Gd3NbO4S3 (Pna21): theory against experiment

Volume: lab: 16.25 Å³/atom (293 K, diffraction) | calculated: DFT-r2SCAN 16.37 Å³/atom